Calculated properties

compound; space group; case; functional; mean atomic volume [Å3/atom]; experiment
SrNaSb; #189; -; rev-vdW-DF2; 31.9; -
iridium oxide; #136; under 3 GPa pressure; PET-OMAD-S (machine-learned potential); 10.4; IrO2 (P42/mnm) at ambient pressure: volume 10.68 Å³/atom (diffraction)
Ta3NbC4; Pm-3m; -; DFT (r2SCAN); 11.1; -
hexagonal gallium nitride; -; biaxially strained by -3% in the (0001) plane; DFT (PBEsol); 10.9; unstrained GaN (P63mc): volume 11.52 Å³/atom (diffraction)
CuAu-ordered AlGaN2; -; -; PET-MAD-S 1.6 (machine-learned potential); 10.9; -
B1 calcium telluride; -; biaxially strained by +2% in the (001) plane; DFT (PBEsol); 32.2; unstrained CaTe (Fm-3m): volume 31.93 Å³/atom (diffraction)
c-boron nitride; -; +1.2% [110] uniaxial strain; PET-OMat-S (machine-learned potential); 6.0; unstrained BN (F-43m): volume 5.91 Å³/atom (diffraction)
WVTa2C2; #156; -; DFT (r2SCAN); 12.7; -
zinc-blende aluminum arsenide; #216; -; DFT (PBEsol); 22.9; volume 22.67 Å³/atom (diffraction)
Zn2SSe; #156; biaxially strained by +0.8% in the (0001) plane; DFT (PBEsol); 20.9; -
strontiofluorite (strontium fluoride); -; under 12 GPa pressure; PET-OMAD-S (machine-learned potential); 14.0; SrF2 (Fm-3m) at ambient pressure: volume 15.54 Å³/atom (diffraction)
GeSiC2; #160; -; SevenNet-l3i5 (machine-learned potential); 12.0; -
TaVWC2; R3m; -; DFT (r2SCAN); 11.4; -
calcium cyanamide; #166; -; DFT-LDA; 13.7; volume 14.54 Å³/atom (diffraction)
ThCr2Si2-type Ba122; -; -; SevenNet-l3i5 (machine-learned potential); 20.1; volume 20.43 Å³/atom (293 K, diffraction)
Al3Pt2; #164; -; MEAM (force field); 16.2; -
AlB2N2P; #119; biaxially strained by +1.2% in the (001) plane; DFT (PBE); 9.6; -
A15 V3Sn; Pm-3n; -; optB86b-vdW; 14.9; volume 15.35 Å³/atom (diffraction)
wurtzite InN; P63mc; -; DFT (PBEsol); 15.4; volume 15.39 Å³/atom (diffraction)
NiAs-type scandium monotelluride; -; -2.4% [0001] uniaxial strain; DFT (PBE); 25.7; -
AlGaP2; #115; -; GFN1-xTB (tight binding); 21.9; -
K2IBr; #123; -; DFT (PBE); 42.2; -
α-germanium telluride; #160; biaxially strained by -1.6% in the (0001) plane; DFT (r2SCAN); 27.5; unstrained GeTe (Fm-3m): volume 27.27 Å³/atom (diffraction)
antifluorite lithium selenide; -; -; DFT (r2SCAN); 18.1; volume 18.05 Å³/atom (diffraction)